Calculated properties

cubic Sc2O3; GGA-PBE; calculated smallest direct gap: 3.833 eV; vs expt.: band gap = 6.3 eV